DFT results

formula	space group	system	functional	remark	result	measured
CsTaN2	I-42d	-	LAK	-	E_form -1.22 eV atom⁻¹	-
tetragonal AuMg6Zn	I4/mmm, tetragonal	-	r²SCAN	-	lattice parameter along the a axis 4.574 angstrom; cell length c 15.28 angstrom; crystallographic density Dx 4.241 g/cc; average nearest-neighbour interatomic distance 2.896 angstrom	-
cubic Nb3W	Pm-3n, cubic	sheared by +1.12% between the [001] and [110] axes	GGA-PBEsol	-	D(E) averaged from about 0.2 eV below to about 0.2 eV above EF 1.209 states/eV per atom; total energy per atom referenced to zero strain -0.004 meV per atom; τ_shear 0.050 GPa	-
tetragonal CsIn2KPb2	P4mm, tetragonal	-	r²SCAN	-	E_form -0.32 eV atom⁻¹	-
tetragonal ordered PbS0.75Se0.25	I4/mmm, tetragonal	-	LDA	-	directionally averaged hole effective mass (harmonic mean) 0.115 m0	-
triclinic O5TaV	P-1, triclinic	-	PBE0	-	theoretical energy gap 4.04 eV	-
monoclinic CdF2H2O2Sr	Pm, monoclinic	lattice fixed to that of CaCdH2O2F2	HSE06+BSE	-	ground-state direct-exciton binding energy 1.051 eV; first bright exciton energy EX 4.156 eV; refractive index n at 589 nm with electron-hole interaction 1.675	-
cubic Cu4ErZn	F-43m, cubic	-	GGA-PBEsol	-	E_form -0.22 eV atom⁻¹	-
Sn2GeSiO8	Cmmm	-	B1WC	-	theoretical Eg^dir 3.099 eV	-
GeSi3	R3m	+0.8% biaxial strain in the (0001) plane	LDA	-	atomic volume 20.8 Å³/atom	-
MgYCu2	Fm-3m	-	HISS	-	atomic volume 18.7 Å³/atom	-
cubic GeZn2	Fm-3m, cubic	lattice fixed to that of Zn2Si	WC	-	lowest zone-center optical phonon frequency (negative if imaginary) 181.6 cm-1	-
tetragonal CaGeMg	P4/nmm, tetragonal	-	GGA-PBEsol	without LO-TO splitting	highest phonon wavenumber at q = 0 (without LO–TO splitting) 285 cm-1	-
MgPd2	Fd-3m	-	MACE-MPA-0 (machine-learned potential)	-	atomic volume 17.3 Å³/atom	-
trigonal MgS2SeZn2	P3m1, trigonal	-	GGA-PBEsol	-	effective mass of electrons 0.16 m0	-
L12 FeNi3	-	uniaxial [110] strain of -3%, laterally clamped	HSE	-	D(E) averaged from about 0.2 eV below to about 0.2 eV above EF 0.202 states/eV per atom; spin polarization P close to the Fermi level 3.39 %; highest spin magnetic moment among all atomic sites 3.550 μ_B; total energy per atom referenced to zero strain 12.29 meV per atom; applied uniaxial stress (σ > 0 for tension) -11.83 GPa	unstrained FeNi3 (Cu3Au type (L1_2), Pm-3m): ordered moment = 2.97 μB (for Fe, 298 K, neutron diffraction and magnetization)
orthorhombic IrMo2Ni	Pmmm, orthorhombic	-	GGA-PBEsol	-	atomic volume 13.7 Å³/atom	-
tetragonal Ag3Al5	P4mm, tetragonal	-	GGA-PBEsol	-	basal-plane resistivity due to electron-phonon scattering at 300 K 5.369 micro-ohm cm; c-axis resistivity due to electron-phonon scattering at 300 K 12.06 micro-ohm cm; EPC constant λ 0.319; 300 K electron mean free path 16.71 nm	-
rhombohedral O6SbYZn2	R3, rhombohedral	-	r²SCAN	-	E_form -2.19 eV atom⁻¹	-
Zn4Hg2Se2TeS3	C2	-	GGA-PBEsol	-	crystallographic density Dx 6.139 g/cc; average nearest-neighbour interatomic distance 2.416 angstrom; lattice parameter along the a axis 5.710 angstrom; lattice parameter b 17.33 angstrom; cell length c 5.709 angstrom; conventional-cell β 90.46 degrees	-
tetragonal GeHg2Te4	I-4, tetragonal	sheared by +2.25% between the [001] and [100] axes	GGA-PBEsol	without LO-TO splitting	highest phonon wavenumber at q = 0 (without LO–TO splitting) 226 cm-1	-
orthorhombic Hf2Ni3Pt3Zn3Zr	Imm2, orthorhombic	-	r2SCAN+rVV10	-	atomic volume 15.0 Å³/atom	-
orthorhombic K2Mg3Na2P4Zn	Fmm2, orthorhombic	-	mBEEF	-	E_form -0.68 eV atom⁻¹	-
Y2AuZnSi2	P-6m2	-	SevenNet-0 (machine-learned potential)	-	lowest zone-center optical phonon frequency (negative if imaginary) 60.82 cm-1	-
alpha-tantalum metal	-	+2.4% uniaxial deformation along [111]	HISS+SOC	-	atomic volume 18.3 Å³/atom	unstrained Ta (Im-3m): volume = 18.01 Å³/atom (diffraction)
orthorhombic Al3PtRhRu	Amm2, orthorhombic	-	TM	-	D(E) averaged from about 0.2 eV below to about 0.2 eV above EF 0.218 states/eV per atom	-
cubic Gd3MgO	Pm-3m, cubic	-	GGA-PBEsol	not the ground state; without LO-TO splitting	highest phonon wavenumber at q = 0 (without LO–TO splitting) 349 cm-1	-
tetragonal PtTa	P4/nmm, tetragonal	-	EAM (force field)	doubtful: it relaxed to a cell whose proportions differ from the given one's by over 8%	bulk modulus B0 191 GPa	-
Sr2PdO4	Cmmm	-	GGA-PBEsol	-	E_form -1.90 eV atom⁻¹	-
SrPbFeTaO6	F-43m	-	SCAN	not the ground state	highest spin magnetic moment among all atomic sites 4.158 μ_B	-
Li2AlGaS3Se	P1	-	rVV10	-	directionally averaged hole effective mass (harmonic mean) 0.654 m0; E_mix (ref. Li2Ga2S3Se and Li2Al2S3Se, both C2) 0.682 meV per atom	-
Ba2YTaO6	C2/m	-	r²SCAN	-	theoretical Eg^dir 4.097 eV	Ba2YTaO6 (Fm-3m): band gap = 4.6 eV (powder, diffuse reflectance)